With DFT (PBEsol), we obtain for Fe2As2O7 (P21/c, No. 14) a total magnetic moment per atom of 0.7 Bohr magnetons per atom. Calculations on Ce2HfN2S2 (I4/mmm, No. 139) with DFT (r2SCAN) yield a total magnetic moment per atom of 0.3 Bohr magnetons per atom. Calculations on CsMnOSe (P4/nmm, No. 129) with DFT (r2SCAN) (remark: not the ground state) yield a total magnetic moment per atom of 1.0 Bohr magnetons per atom. Calculations on MnPd2Pt9 (P4/mmm, No. 123) with LDA (VWN) (remark: doubtful) yield a total magnetic moment per atom of 0.3 Bohr magnetons per atom. With PBEsol+SOC, we obtain for TaCrIrNi (Pmmm, No. 47) a total magnetic moment per atom of 0.0 Bohr magnetons per atom. Calculations on copper iron sulfide (I-4, No. 82) with DFT (r2SCAN) yield a total magnetic moment per atom of 0.0 Bohr magnetons per atom. With PBEsol+SOC, we obtain for VSb3Se8 (R-3m) a total magnetic moment per atom of 0.1 Bohr magnetons per atom. Calculations on MnV5B8 (C2, No. 5) with DFT (PBEsol) yield a total magnetic moment per atom of 0.1 Bohr magnetons per atom. Calculations on CoNi4Cu3 (Cmmm, No. 65) (same cell size and shape as CoNi4Ag3) with DFT (LDA) yield a total magnetic moment per atom of 0.5 Bohr magnetons per atom. Calculations on Fe4CoNi2 (Fmm2, No. 42) ((001) in-plane biaxial strain of +3%, no out-of-plane cell relaxation) with hybrid DFT (HSE06) yield a total magnetic moment per atom of 2.2 Bohr magnetons per atom. Calculations on Ti2Br5Cl (Amm2, No. 38) (same cell size and shape as Zr2Br5Cl) with HSE06+D3(BJ) yield a total magnetic moment per atom of 0.2 Bohr magnetons per atom. With PBEsol+SOC, we obtain for YMn3Al3GaO12 (R-3, No. 148) (++− spin pattern) a total magnetic moment per atom of 0.2 Bohr magnetons per atom. With DFT (PBEsol), we obtain for C8H32B6CrO2 (P21/c) (at 6 GPa) (remark: not the ground state; doubtful: the run may have ended in a false, metastable or unconverged electronic or spin state) a total magnetic moment per atom of 0.0 Bohr magnetons per atom. Calculations on CuCrTe2 (R-3m, No. 166) with WC yield a total magnetic moment per atom of 0.8 Bohr magnetons per atom. With WC, we obtain for beta-uranium disilicide ((10-10) in-plane biaxial strain of +2%) a total magnetic moment per atom of 0.5 Bohr magnetons per atom. As measured, UAuSb2 (P4/nmm) has a saturation moment per atom of 0.2 μB (1.9 K, spontaneous magnetization). Calculations on UAuSb2 (P4/nmm, No. 129) with PBEsol+SOC (remark: not the ground state; doubtful) yield a total magnetic moment per atom of 0.4 Bohr magnetons per atom. Measurements on VMnFeGa (alloy, disordered L2_1-type Heusler, Fe/Mn mixed 50:50, Fm-3m) find a saturation moment per atom of 0.23 μB (5 K, isothermal magnetization). Calculations on VMnFeGa (P4222, No. 93) with DFT (PBEsol) yield a total magnetic moment per atom of 0.2 Bohr magnetons per atom. Calculations on Mg2Al2MnS6 (C2/m, No. 12) with BEEF-vdW yield a total magnetic moment per atom of 0.5 Bohr magnetons per atom. With DFT (r2SCAN), we obtain for NiPt3 (P4/nmm, No. 129) (same cell size and shape as IrPt3) a total magnetic moment per atom of 0.4 Bohr magnetons per atom. Calculations on HfZrVSe6 (R3, No. 146) (same cell size and shape as HfZrVS6) with HSE12s yield a total magnetic moment per atom of 0.2 Bohr magnetons per atom. Calculations on LuCrO4 (C2/c) (on the lattice of LuMoO4) with DFT (r2SCAN) yield a total magnetic moment per atom of 0.2 Bohr magnetons per atom. Calculations on Mg5Co6Al (Immm, No. 71) with r2SCAN+rVV10 yield a total magnetic moment per atom of 0.7 Bohr magnetons per atom. Calculations on LaCu2O4 (I41/a, No. 88) with HISS yield a total magnetic moment per atom of 0.1 Bohr magnetons per atom. Calculations on NiWO4 (P2/c) (+2% biaxial strain in the (010) plane, other dimensions held) with DFT (r2SCAN) yield a total magnetic moment per atom of 0.3 Bohr magnetons per atom.